Calculated properties

Q: What does GGA-PBE give for Pb2CaMoO6 [Fm-3m] (remark: without LO-TO splitting)?
A: The maximum zone-center phonon frequency (no LO-TO splitting) is 806 cm⁻¹.

Task: estimate the PET-MAD-S 1.6 (machine-learned potential) result for AlGaBP3 [P3m1, No. 156] (remark: without LO-TO splitting).
Answer: maximum zone-center phonon frequency (no LO-TO splitting) 707 cm⁻¹

Task: estimate the SevenNet-0 (machine-learned potential) result for LiK5F6 [P-3m1, No. 164] (remark: without LO-TO splitting).
Answer: maximum zone-center phonon frequency (no LO-TO splitting) 395 cm⁻¹

Q: What does GGA-PBE give for GeSi2 [P-3m1] (remark: without LO-TO splitting)?
A: The maximum zone-center phonon frequency (no LO-TO splitting) is 481 cm⁻¹.

Task: estimate the GGA-PBEsol result for KBaI2Br [P4/mmm] (remark: without LO-TO splitting).
Answer: maximum zone-center phonon frequency (no LO-TO splitting) 161 cm⁻¹

Measurements on unstrained YbC6 (stage-1 graphite intercalation compound, P63/mmc) find a highest zone-centre phonon of 1515 cm⁻¹ (300 K, micro-Raman).
Task: estimate the PET-OMat-S (machine-learned potential) result for YbC6 [P6_3/mmc, No. 194] ((0001) plane strained biaxially by -1.5%) (remark: without LO-TO splitting).
Answer: maximum zone-center phonon frequency (no LO-TO splitting) 1568 cm⁻¹

Experimentally, InN (F-43m) has a highest zone-centre phonon of 457 cm⁻¹ (film, Raman scattering).
Q: What does GFN1-xTB (tight binding) give for InN (indium nitride) [F-43m, No. 216] ((001) plane strained biaxially by -4.5%) (remark: without LO-TO splitting)?
A: The maximum zone-center phonon frequency (no LO-TO splitting) is 445 cm⁻¹.

Q: What does PBEsol+D3(BJ) give for AlAuAsBr [R3m, No. 160] (remark: without LO-TO splitting)?
A: The maximum zone-center phonon frequency (no LO-TO splitting) is 405 cm⁻¹.

Q: What does PET-OMAD-S (machine-learned potential) give for an ultrathin sheet of GeBiSbTe4 (under an in-plane biaxial strain of +2%) (remark: without LO-TO splitting)?
A: The maximum zone-center phonon frequency (no LO-TO splitting) is 168 cm⁻¹.

Task: estimate the GGA-PBEsol result for BaCl2 (barium chloride) [Pnma, No. 62] ((100) plane strained biaxially by -1.5%) (remark: without LO-TO splitting).
Answer: maximum zone-center phonon frequency (no LO-TO splitting) 212 cm⁻¹

Q: What does SevenNet-l3i5 (machine-learned potential) give for ordered ZnSe0.75Te0.25 [P3m1, No. 156] (remark: without LO-TO splitting)?
A: The maximum zone-center phonon frequency (no LO-TO splitting) is 207 cm⁻¹.

Task: estimate the r²SCAN+D3(BJ) result for 1T-SnSe2 [P-3m1] (remark: without LO-TO splitting).
Answer: maximum zone-center phonon frequency (no LO-TO splitting) 251 cm⁻¹

Q: What does r²SCAN give for AgBiO2 [R-3m] (remark: without LO-TO splitting)?
A: The maximum zone-center phonon frequency (no LO-TO splitting) is 554 cm⁻¹.

Task: estimate the PET-MAD-S 1.6 (machine-learned potential) result for a sheet of GeBi2Te4 (remark: without LO-TO splitting).
Answer: maximum zone-center phonon frequency (no LO-TO splitting) 164 cm⁻¹

Q: What does SevenNet-l3i5 (machine-learned potential) give for Cu2NCl [P42] (remark: without LO-TO splitting)?
A: The maximum zone-center phonon frequency (no LO-TO splitting) is 780 cm⁻¹.

Q: What does MACE-MPA-0 (machine-learned potential) give for ordered Mg0.25Cd0.25Zn0.5O [Cm, No. 8] (remark: without LO-TO splitting)?
A: The maximum zone-center phonon frequency (no LO-TO splitting) is 523 cm⁻¹.

Q: What does GGA-PBEsol give for NaCl-type thulium phosphide (remark: not the ground state; without LO-TO splitting)?
A: The maximum zone-center phonon frequency (no LO-TO splitting) is 249 cm⁻¹.

Task: estimate the LDA result for Al2Rh [Fm-3m, No. 225] (remark: without LO-TO splitting).
Answer: maximum zone-center phonon frequency (no LO-TO splitting) 315 cm⁻¹

Task: estimate the PET-OMat-S (machine-learned potential) result for BaZrS3 [P63/mmc] (remark: without LO-TO splitting).
Answer: maximum zone-center phonon frequency (no LO-TO splitting) 354 cm⁻¹

Task: estimate the PET-OMat-S (machine-learned potential) result for ordered In0.75Ga0.25As [R3m, No. 160] (remark: without LO-TO splitting).
Answer: maximum zone-center phonon frequency (no LO-TO splitting) 234 cm⁻¹

Task: estimate the SevenNet-0 (machine-learned potential) result for Sc2ZnO4 [Fd-3m, No. 227] (remark: without LO-TO splitting).
Answer: maximum zone-center phonon frequency (no LO-TO splitting) 595 cm⁻¹

Q: What does GGA-PBEsol give for AlNb [P-6m2, No. 187] (remark: without LO-TO splitting)?
A: The maximum zone-center phonon frequency (no LO-TO splitting) is 341 cm⁻¹.

Q: What does AM05 give for Sr2PbTiO6 [P4/mmm] (remark: without LO-TO splitting)?
A: The maximum zone-center phonon frequency (no LO-TO splitting) is 785 cm⁻¹.

Task: estimate the MACE-MPA-0 (machine-learned potential) result for Co3Ni2Si10 [R-3m] (remark: without LO-TO splitting).
Answer: maximum zone-center phonon frequency (no LO-TO splitting) 357 cm⁻¹

Task: estimate the GGA-PBE result for CaPbTi2O6 [P4mm] (at 7.5 GPa) (remark: without LO-TO splitting).
Answer: maximum zone-center phonon frequency (no LO-TO splitting) 825 cm⁻¹

Task: estimate the PET-OMat-S (machine-learned potential) result for NaGaSe2 [I4/mcm] (remark: without LO-TO splitting).
Answer: maximum zone-center phonon frequency (no LO-TO splitting) 267 cm⁻¹

Task: estimate the PET-OMat-S (machine-learned potential) result for hcp cobalt ((0001) plane strained biaxially by -0.8%) (remark: without LO-TO splitting).
Answer: maximum zone-center phonon frequency (no LO-TO splitting) 265 cm⁻¹

Task: estimate the PET-OMat-S (machine-learned potential) result for rocksalt titanium nitride [Fm-3m, No. 225] ((110) plane strained biaxially by +0.75%) (remark: without LO-TO splitting).
Answer: maximum zone-center phonon frequency (no LO-TO splitting) 485 cm⁻¹

Q: What does PET-MAD-S 1.6 (machine-learned potential) give for Sc2BN3 [I4/mmm, No. 139] (remark: without LO-TO splitting)?
A: The maximum zone-center phonon frequency (no LO-TO splitting) is 1083 cm⁻¹.

Measurements on unstrained MgF2 (P42/mnm) find a highest zone-centre phonon of 515 cm⁻¹ (polarized Raman scattering at room temperature).
Task: estimate the PBE+D3 result for rutile magnesium fluoride ((001) plane strained biaxially by -2.4%) (remark: without LO-TO splitting).
Answer: maximum zone-center phonon frequency (no LO-TO splitting) 532 cm⁻¹

Task: estimate the r²SCAN result for MgCa3LiB3N6 [R-3m, No. 166] ((0001) plane strained biaxially by +1.2%) (remark: without LO-TO splitting).
Answer: maximum zone-center phonon frequency (no LO-TO splitting) 1776 cm⁻¹

Task: estimate the MACE-MPA-0 (machine-learned potential) result for fluorite-type nickel disilicide (uniaxially strained by -1.2% along [001]) (remark: without LO-TO splitting).
Answer: maximum zone-center phonon frequency (no LO-TO splitting) 280 cm⁻¹